Calculations on a neutral V_Te center (next to 3 Ba, 2 Ca and 1 Sn) in SnCaBa2Te4 (P2/m, no. 10) (32-atom cell) with SOGGA yield a theoretical widest band gap in the vicinity of the Fermi level of 1.002 eV and a theoretical occupied-unoccupied gap of 0.295 eV.
Calculations on a Pd_Ca center in scheelite-type calcium molybdenum oxide (1 in 4) with r²SCAN+rVV10 yield a theoretical widest band gap in the vicinity of the Fermi level of 1.687 eV and a theoretical occupied-unoccupied gap of 1.687 eV. Measurements on undoped CaMoO4 (I41/a) find a band gap of 3.87 eV (powder, optical band gap).
With r²SCAN, we obtain for Hf substituting for V in LaVO4 (P21/c) (1 in 4) a theoretical widest band gap in the vicinity of the Fermi level of 2.642 eV and a theoretical occupied-unoccupied gap of 0.848 eV. As measured, undoped LaVO4 (monoclinic monazite, P21/c) has a band gap of 3.5 eV (powder).
Calculations on an In_Sn center (site 4 of 4) in Sn4Pb2S3Se3 (P3m1, no. 156) (1 in 12) with HSE yield a theoretical widest band gap in the vicinity of the Fermi level of 0.249 eV and a theoretical occupied-unoccupied gap of 0.000 eV.
Calculations on a neutral Ge_i center in Ag2CaGeF8 (Cmmm, no. 65) (24-atom cell) with GW (G0W0@r²SCAN) (remark: doubtful) yield a theoretical widest band gap in the vicinity of the Fermi level of 2.472 eV.
Calculations on a Lu_Sc center in hexagonal delafossite CuScO2 (25% Lu) with HSE yield a theoretical widest band gap in the vicinity of the Fermi level of 3.730 eV and a theoretical occupied-unoccupied gap of 3.730 eV. In experiments on undoped CuScO2 (phase not stated), the optical gap is 3.3 eV.
With DD-RSH-CAM, we obtain for HgB2C8N8 (P-3m1, no. 164) a theoretical widest band gap in the vicinity of the Fermi level of 9.420 eV and a theoretical occupied-unoccupied gap of 9.420 eV.
Calculations on a C_Si center in thortveitite (scandium pyrosilicate) (C2/m, no. 12) (1 in 6) with r²SCAN+rVV10 yield a theoretical widest band gap in the vicinity of the Fermi level of 4.625 eV and a theoretical occupied-unoccupied gap of 4.625 eV.
Calculations on a Re_Ru center in RuNa4H6 (R-3c, no. 167) (1 in 4) with DD-PBE0 (remark: doubtful) yield a theoretical widest band gap in the vicinity of the Fermi level of 2.659 eV.
Calculations on TiRuFeGe (F-43m) with r²SCAN+rVV10 yield a theoretical widest band gap in the vicinity of the Fermi level of 0.409 eV and a theoretical occupied-unoccupied gap of 0.409 eV.
Calculations on ordered ZnS0.5Se0.5 (Pm, no. 6) with HSE yield a theoretical widest band gap in the vicinity of the Fermi level of 2.758 eV and a theoretical occupied-unoccupied gap of 2.758 eV.
Calculations on a Se_Br center in IrLiCs2Br6 (P-3m1, no. 164) (1 in 18) with r²SCAN+D3(BJ)-ATM (remark: doubtful) yield a theoretical widest band gap in the vicinity of the Fermi level of 1.005 eV.
With r²SCAN0, we obtain for RuMg2H4 (Cmcm, no. 63) a theoretical widest band gap in the vicinity of the Fermi level of 2.497 eV and a theoretical occupied-unoccupied gap of 2.497 eV.
Calculations on I substituting for Br (site 1 of 2) in SbBrCl3 (P1) (1 in 6) with r²SCAN+D3(BJ) yield a theoretical widest band gap in the vicinity of the Fermi level of 1.953 eV and a theoretical occupied-unoccupied gap of 1.339 eV.
Calculations on a Rb_Sr center in TaCoSr2O6 (Fm-3m, no. 225) (1 in 8) with HSE (remark: doubtful: the cells may be in different spin or electronic states, so their differences needn't come from the stated change) yield a theoretical widest band gap in the vicinity of the Fermi level of 0.972 eV, a theoretical occupied-unoccupied gap of 0.000 eV, a total spin moment ms of the cell of 7 Bohr magnetons and a maximum local spin moment of 2.027 Bohr magnetons.
With DFT-LDA, we obtain for RbAuZnS2 (Cmme) a theoretical widest band gap in the vicinity of the Fermi level of 1.720 eV and a theoretical occupied-unoccupied gap of 1.720 eV.
Calculations on an As_Se center in YSeF (yttrium selenide fluoride) (P63/mmc, no. 194) (1 in 8) with DSH (remark: doubtful: differences from other cells or methods may come from unequal k-meshes, smearings or other settings) yield a theoretical widest band gap in the vicinity of the Fermi level of 1.372 eV.
With DSH, we obtain for a La_Sc center in orthorhombic perovskite scandium orthoaluminate (1 in 8) a theoretical widest band gap in the vicinity of the Fermi level of 8.075 eV and a theoretical occupied-unoccupied gap of 8.075 eV.
With r²SCAN0, we obtain for a Sr_Ba center in Cu2BaO2 (I41/amd, no. 141) (1 in 6) a theoretical widest band gap in the vicinity of the Fermi level of 3.641 eV and a theoretical occupied-unoccupied gap of 3.641 eV.
With evGW@r²SCAN, we obtain for Sc2Ba2O5 (P4/mmm, no. 123) a theoretical widest band gap in the vicinity of the Fermi level of 3.109 eV and a theoretical occupied-unoccupied gap of 3.109 eV.
With HISS, we obtain for a neutral Zr_Mn center in ZrMnNa2Se4 (P2/m, no. 10) (32-atom cell) (remark: not the ground state) a theoretical widest band gap in the vicinity of the Fermi level of 1.216 eV, a theoretical occupied-unoccupied gap of 0.000 eV, a total spin moment ms of the cell of 15 Bohr magnetons and a maximum local spin moment of 4.663 Bohr magnetons.
Calculations on a neutral V_Te center (site 3 of 6) in Sc2Te3 (scandium sesquitelluride) (P-1, no. 2) (40-atom cell) with r²SCAN+D3(BJ) yield a theoretical widest band gap in the vicinity of the Fermi level of 0.668 eV and a theoretical occupied-unoccupied gap of 0.000 eV.
With HLE17, we obtain for a Ga_Mg center in bridgmanite (magnesium metasilicate) (Pnma, no. 62) (1 in 8) a theoretical widest band gap in the vicinity of the Fermi level of 3.867 eV and a theoretical occupied-unoccupied gap of 0.942 eV. Experiment gives undoped MgSiO3 (enstatite, Pbca) a band gap of 8.8 eV (300 K, normal-incidence specular reflectance).
With HSE, we obtain for Cd9Se3Te5S (P3, no. 143) (far pair) a theoretical widest band gap in the vicinity of the Fermi level of 1.170 eV, a theoretical occupied-unoccupied gap of 1.170 eV and an E(pair) − E(isolated defects) of -0.031 eV.